DFT results

Q: What does DFT (r2SCAN) give for Ta₂MnFe₃ (P6₃/mmc)?
A: The volume is 14 Å³ per atom.

Task: estimate the DFT (r2SCAN) result for Fe₇RhSe₁₆ (R3̄).
Answer: net moment 0.0 μB per atom

Task: estimate the DFT (r2SCAN) result for InAlO2 (Pna21).
Answer: volume 14 Å³ per atom

Task: estimate the G0W0 from r2SCAN result for Li₅AlSi₂O₈ (C2).
Answer: calculated band gap by G0W0 8.42 eV

In experiments on HfNBr (Pmmn), the volume is 21.12 Å³/atom (diffraction).
Q: What does optB86b-vdW give for beta-hafnium nitride bromide?
A: The volume is 18 Å³ per atom.

Q: What does r2SCAN+rVV10 give for Ba₃In₂Sn₃ (Cmcm)?
A: The energy of formation is -0.7 eV per atom.

Q: What does DFT (r2SCAN) give for Ta₂OsAl₃ (P6₃/mmc)?
A: The root-mean-square Fermi velocity is 3.59 10⁵ m/s, the plasma frequency along a is 3.44 eV, the plasma frequency along b is 3.44 eV and the plasma frequency along c is 3.58 eV.

Task: estimate the DFT (r2SCAN) result for the (001) surface of Ag2HgGeSeS3 (Cm).
Answer: surface energy 0.3 J/m²

Q: What does r2SCAN+D4 give for TaNb2Te6 (C2/m)?
A: The net moment is 0.0 μB per atom.

Q: What does DFT (r2SCAN) give for ScHf₂Sb (Cmcm)?
A: The net moment is 0.0 μB per atom.

Q: What does DFT (r2SCAN) give for Cr₂AlB₂ (Cmmm)?
A: The net moment is 0.0 μB per atom.

Q: What does r2SCAN+rVV10 give for V₂GaN (P6₃/mmc)?
A: The volume is 12 Å³ per atom.

Task: estimate the DFT (r2SCAN) result for the oxygen interstitial in D022 titanium trialuminide (I4/mmm).
Answer: binding energy of one added O atom 2.23 eV, volume that one added O atom takes up 6.6 Å³ and change of the cell's net moment with one O atom added 0.00 μB

When Ba2SiO4 (Pnma) is measured, the volume is 15.84 Å³/atom (diffraction).
Q: What does DFT (r2SCAN) give for orthorhombic barium orthosilicate (Pnma)?
A: The volume is 16 Å³ per atom.

Task: estimate the DFT (r2SCAN) result for HoTaN₂ (P6₃/mmc).
Answer: bulk modulus 269 GPa

Q: What does optB86b-vdW give for half-Heusler TiPtSn (F-43m)?
A: The net moment is 0.0 μB per atom.

Q: What does DFT (r2SCAN) give for Ag₁₆Zn₈Si₇O₂₈(AsO₄) (P1)?
A: The net moment is 0.0 μB per atom.

Task: estimate the DFT (r2SCAN) result for Li₃GaSiO₅ (Pna2₁).
Answer: bulk modulus 89 GPa

Task: estimate the DFT-PBEsol result for the (103) surface of BeGa2S4 (I-42m).
Answer: ionization potential 6.7 eV

In the lab, Cu3Sn (phase not stated) shows a formation enthalpy of -8 kcal/mol.
Q: What does DFT (r2SCAN) give for Cu₃Sn (Cmcm)?
A: The energy of formation is 0.0 eV per atom.

Q: What does r2SCANh give for Be₁₆Si₁₆As₁₆P₁₅N (P1)?
A: The calculated band gap with spin-orbit coupling is 1.71 eV, the density is 3.40 g/cm³ and the energy above competing phases is 37 meV/atom.

Task: estimate the DFT (r2SCAN) result for orthorhombic terbium manganite.
Answer: density 7.67 g/cm³ and energy above competing phases -39 meV/atom

Task: estimate the DFT (r2SCAN) result for Mg₅Pd (P6̄2m).
Answer: density 3.26 g/cm³, energy above competing phases 61 meV/atom, cohesive energy 2.34 eV/atom and states at Fermi level 0.36 per eV per atom

Task: estimate the DFT (r2SCAN) result for SrCaLaBiO₆ (Pc).
Answer: static permittivity 19